DFT results

PET-OMat-S (machine-learned potential) predicts that NaGe5 (space group #113) has a V/N of 21.7 Å3/atom.
PBEsol predicts that Sc2BiFeO6 (space group #146) has a V/N of 12.1 Å3/atom.
As measured, unstrained RuAl (Pm-3m) has a volume of 13.39 Å³/atom (diffraction). SevenNet-l3i5 (machine-learned potential) predicts that B2 RuAl (space group Pm-3m) (-2.4% uniaxial strain along [001]) has a V/N of 13.5 Å3/atom.
PBE gives VAl3O6 (space group #146) (+2% isotropic strain within the (0001) plane) a V/N of 9.4 Å3/atom.
PBEsol predicts that SrPbZrSnO6 (space group #82) has a V/N of 13.6 Å3/atom.
Experimentally, Sb2Se3 (Pnma) has a volume of 27.09 Å³/atom (diffraction). PBE+D3(BJ) predicts that antimony(III) selenide (Sb2Se3) (space group #62) has a V/N of 26.3 Å3/atom.
MACE-MPA-0 (machine-learned potential) gives NaSr3BiO6 (space group #167) a V/N of 15.9 Å3/atom.
GFN1-xTB (tight binding) predicts that Ti2SSe3 (space group P3m1) (remark: doubtful: it relaxed to a cell whose proportions differ from the given one's by over 8%) has a V/N of 18.7 Å3/atom.
PET-OMat-S (machine-learned potential) predicts that WMoN2 (space group Imm2) (+2.4% biaxial strain in the (001) plane) has a V/N of 10.6 Å3/atom.
MACE-MPA-0 (machine-learned potential) gives Ca3Ce3CdPb (space group #166) a V/N of 30.7 Å3/atom.
PET-OMat-S (machine-learned potential) gives WTiO4 (space group #65) (uniaxial strain ε = +1.2% along [001]) (remark: doubtful: it relaxed to a cell whose proportions differ from the given one's by over 8%) a V/N of 11.6 Å3/atom.
CHGNet 0.3.0 (machine-learned potential) predicts that MgCd2CuO4 (space group #160) has a V/N of 14.5 Å3/atom.
r2SCAN predicts that Ca2HfO4 (space group #55) has a V/N of 13.1 Å3/atom.
In the lab, TiS (R-3m) shows a volume of 14.86 Å³/atom (diffraction). MACE-MPA-0 (machine-learned potential) predicts that titanium monosulphide (TiS) (space group #186) has a V/N of 19.0 Å3/atom.
PBEsol gives Cs4SnGeCl12 (space group R-3m) a V/N of 30.3 Å3/atom.
r2SCAN predicts that ordered TaAs0.5P0.5 (space group #44) (-1% isotropic strain within the (001) plane) has a V/N of 16.4 Å3/atom.
r²SCAN+D3(BJ)-ATM predicts that ordered ZnS0.5Se0.5 (space group #115) has a V/N of 20.9 Å3/atom.
MACE-MPA-0 (machine-learned potential) predicts that IrNi3Si4 (space group #146) has a V/N of 11.9 Å3/atom.
As measured, SnO2 (P42/mnm) has a volume of 11.92 Å³/atom (diffraction). LDA predicts that fluorite-type tin(IV) oxide has a V/N of 10.7 Å3/atom.
SevenNet-l3i5 (machine-learned potential) gives AuCu5Sn6 (space group P-3m1) a V/N of 20.0 Å3/atom.
PBE+D3(BJ) gives ordered W0.25Mo0.75S0.75Se1.25 (space group #156) (-1.2% isotropic strain within the (0001) plane) a V/N of 18.4 Å3/atom.
vdW-DF-C09 gives PdNiCu2Sn4 (space group #164) a V/N of 18.6 Å3/atom.
PBEsol predicts that AuCu2Sn3 (space group P-3m1) has a V/N of 19.6 Å3/atom.
PET-OMat-S (machine-learned potential) predicts that lithium scandium tetrafluoride (LiScF4) (space group #166) (at 5 GPa) has a V/N of 10.7 Å3/atom.
r2SCAN gives K5CuSe3 (space group #189) a V/N of 35.5 Å3/atom.
PBE gives ordered Sc0.5In0.5N (space group #166) (uniaxial strain ε = +3% along [0001]) a V/N of 12.5 Å3/atom.
LDA predicts that MgCu2-type ScAl2 has a V/N of 17.3 Å3/atom.
LDA gives YTaBr7Cl (space group #1) (+2.4% isotropic strain within the (100) plane) a V/N of 28.3 Å3/atom.
MACE-MPA-0 (machine-learned potential) predicts that MnCoAsCl (space group #156) (at 4 GPa) has a V/N of 16.7 Å3/atom.
PBEsol gives Ga4AlBN6 (space group #156) a V/N of 10.3 Å3/atom.
PET-OMat-S (machine-learned potential) gives VMoSi4 (space group Cmmm) a V/N of 13.3 Å3/atom.
PET-OMat-S (machine-learned potential) predicts that Fe4PtPdNi2 (space group Pmm2) (-4.5% biaxial strain in the (100) plane) has a V/N of 11.5 Å3/atom.